First-principles data

NiPtGe4 (P21212) | rMS-RPBEl | mean atomic volume: 16.5 A^3/atom
orthorhombic As3Fe2Ti2Zr2 (#38) | r2SCAN+rVV10 | near-Fermi-level density of states (DOS, window half-width ≈ 0.4 eV): 0.833 states/eV per atom
tetragonal Al5Mn2Sc (#139), ε_biax = -0.8% in the (001) plane | r2SCAN | near-Fermi-level density of states (DOS, window half-width ≈ 0.4 eV): 0.387 states/eV per atom | largest local magnetic moment (spin contribution): 3.035 Bohr magnetons | strain energy E_s: 1.104 meV atom⁻¹ | mean in-plane stress σ_∥ (positive = tensile): -1.584 GPa
rhombohedral barium hexafluorosilicate (BaSiF6) (#148) | r2SCAN | ΔE_f: -3.80 eV per atom [lab value: BaSiF6 (R-3m): formation enthalpy = -705.6 kcal/mol, or -3.825 eV/atom (298 K)]
In3GaAl3Sb7 (R3m) | PET-OMAD-S+D3(BJ) (machine-learned potential) | incompressibility: 51 GPa
cubic Ag3V (#221) | HSE06 | net magnetization: 0.94 μB per atom
cubic Co2Ta (#227) | r2SCAN (remark: doubtful) | mean atomic volume: 12.8 A^3/atom [lab value: volume = 12.59 Å³/atom (diffraction)]
orthorhombic carbon disulfide (CS2) (#62), at a pressure of 1.5 GPa | r2SCAN+D3(BJ) | mean atomic volume: 22.5 A^3/atom
SrZrO3 (Pnma), +3% biaxial strain in the (100) plane | PBEsol | conduction-band effective mass: 0.62 m_e
orthorhombic O4TaTi (#30) | PBEsol | mean atomic volume: 11.0 A^3/atom
orthorhombic C10H6N4O4 (#69) | HSE06+D3(BJ) | calculated energy band gap: 2.99 eV
tetragonal CCrFe2Sn (#123), ε_biax = -1% in the (001) plane | PBEsol | lattice strain perpendicular to the (001) planes: 0.484 %
tetragonal Al5Co4Rh (#123) | PBEsol (remark: doubtful) | near-Fermi-level density of states (DOS, window half-width ≈ 0.2 eV): 0.457 states/eV per atom
trigonal Ba3Fe2O9Sn (#164) | PBEsol | ΔE_f: -2.08 eV per atom
rhombohedral PtSr2 (#166) | SevenNet-l3i5 (machine-learned potential) (remark: without LO-TO splitting) | highest phonon wavenumber at q = 0 (without LO–TO splitting): 102 1/cm
tetragonal RuW2 (#139) | AM05 | power reflection coefficient at 589 nm: 56.90 % | real refractive index (589 nm): 2.915 | absorption index k at 589 nm: 3.424 | real refractive index (193 nm): 1.304 | absorption index k at 193 nm: 3.060